Compound & Symmetry & Case & Theory & Result & expt. \\
\hline
Li2ScInBr6 & Cmc21 & - & HSE06 & calculated band gap 2.31 eV & - \\
cubic perovskite rubidium manganese trichloride & - & - & HSE06 & net moment 0.00 μB/atom & - \\
Pb$_2$GeS$_4$ & P2$_1$/c & - & r2SCAN+rVV10 & density 5.84 g/cm³; energy above competing phases 13 meV/atom; cohesive energy 3.80 eV/atom & - \\
NbMoO$_4$ & C2/m & - & r2SCAN+D4 & energy of formation -2.48 eV/atom & - \\
CaGeSe$_2$ & R-3m & - & GW (G0W0 from r2SCAN) & calculated band gap 2.16 eV & - \\
LiAg & C2/m & - & r2SCAN & energy of formation -0.15 eV/atom & - \\
CaSn(OH)$_6$ & R3 & - & r2SCAN+rVV10 & calculated band gap 4.65 eV & - \\
NaBiO$_2$ & C2/c & - & an optimally tuned hybrid with spin-orbit coupling & calculated band gap 2.47 eV & - \\
TiNi3-type ThPd$_3$ & - & - & r2SCAN & calculated band gap 0.00 eV & - \\
CsZnScSe$_3$ & Cmcm & - & r2SCAN & volume 28.3 Å³/atom & - \\
T2-MgAl$_2$C$_2$ & - & - & r2SCAN & volume 11.4 Å³/atom & volume 11.49 Å³/atom (298 K, diffraction) \\
manganese(II) oxide (MnO) & Cmmm & - & r2SCAN+U & volume 12.3 Å³/atom & MnO (Fm-3m): volume 10.96 Å³/atom (diffraction) \\
BaAlSiN$_3$ & Cc & - & r2SCAN & energy of formation -1.39 eV/atom & - \\
cadmium cyanamide (CdCN$_2$) & R3m & - & r2SCAN+rVV10 & energy of formation -0.03 eV/atom & - \\
Mg$_2$Hf$_3$Zr$_2$O$_{12}$ & P-1 & - & PBE & density 7.03 g/cm³; energy above competing phases 31 meV/atom; cohesive energy 7.05 eV/atom & - \\
niobium tetrachloride (NbCl$_4$) & C2/m & - & PBE & density 2.46 g/cm³; energy above competing phases -11 meV/atom; cohesive energy 3.89 eV/atom & NbCl4 (monoclinic, C2/m): density 3.2 g/cm³ (298 K) \\
Sr$_2$ZnTeO$_6$ & I4/m & - & HSE06 & calculated band gap 3.46 eV & Sr2ZnTeO6 (C2/m): band gap 4.14 eV (powder, 298 K, diffuse reflectance) \\
LiBaScP$_2$ & I-4m2 & - & HSEsol & net moment 0.00 μB/atom & - \\
KSbS$_2$ & C2/c & - & HSEsol & volume 28.6 Å³/atom & - \\
NaFeO$_3$ & Pm-3m & - & r2SCAN+U & net moment 0.90 μB/atom & - \\
CsLuOF$_2$ & P4/mmm & - & DD-r2SCANH with spin-orbit coupling & excess of the least direct gap over the band gap by DD-r2SCANH 0.00 eV & - \\
KLaRe2O6 & Pmma & - & r2SCAN & calculated band gap 1.14 eV & - \\
RbCuFeF7 & Pc & - & r2SCAN+U & largest atomic moment 4.02 μB; magnetisation 0.00 T; lead of parallel spins over the best other order -131 meV per magnetic atom & - \\
Hf$_5$Sn$_2$Te$_2$S$_{10}$ & C2/m & no spin & r2SCAN+rVV10 & volume 25.3 Å³/atom & - \\
YbCuP & P-62m & - & r2SCAN & shear modulus 47 GPa; Young's modulus 121 GPa & - \\
YAcO2Cl2 & Imma & - & r2SCAN & energy of formation -3.45 eV/atom & - \\
H5BNCl & Cmc21 & - & diffusion Monte Carlo on cohesion (with LDA's fixed nodes) & cohesive energy by diffusion Monte Carlo 3.54 eV per atom & - \\
silver trifluoride (AgF$_3$) & R-3c & - & r2SCAN & largest atomic moment 0.56 μB & - \\
BiFeO4 & I41md & - & r2SCAN+U & largest atomic moment 3.99 μB; magnetisation 0.00 T; lead of parallel spins over the best other order -104 meV per magnetic atom & - \\
CsFePdF$_6$ & Imma & - & r2SCAN & volume 16.8 Å³/atom & - \\
Tl2BaHgF6 & R-3 & - & r2SCANh & calculated least direct gap 4.42 eV; density 6.95 g/cm³ & - \\
phosphorus oxynitride (PON) & I-4m2 & start: r²SCAN & GW (G0W0 from r2SCAN) & calculated band gap 7.84 eV & - \\